LuWO4 (#13)
functional: r2SCAN+U
mean atomic volume: 11.8 Å^3/atom

gamma-Mg2SiO4
functional: DFT-HSE06
mean atomic volume: 9.3 Å^3/atom
observed: volume = 9.36 Å³/atom (diffraction)

Ba2CdS3 (Pnma)
functional: r2SCAN+rVV10
mean atomic volume: 27.9 Å^3/atom
observed: volume = 27.77 Å³/atom (diffraction)

CsNbN2 (#227)
functional: r2SCAN+rVV10
mean atomic volume: 21.8 Å^3/atom

HfFe6Ga6 (Immm)
functional: DFT-r2SCAN
mean atomic volume: 13.8 Å^3/atom

defect chalcopyrite CdIn2Se4
functional: r2SCAN+rVV10
mean atomic volume: 28.6 Å^3/atom

YFe4Si2 (Pnnm)
functional: DFT-r2SCAN
mean atomic volume: 14.2 Å^3/atom

Ag8MnSn3Te4S8 (#42)
functional: r2SCAN+rVV10
mean atomic volume: 26.0 Å^3/atom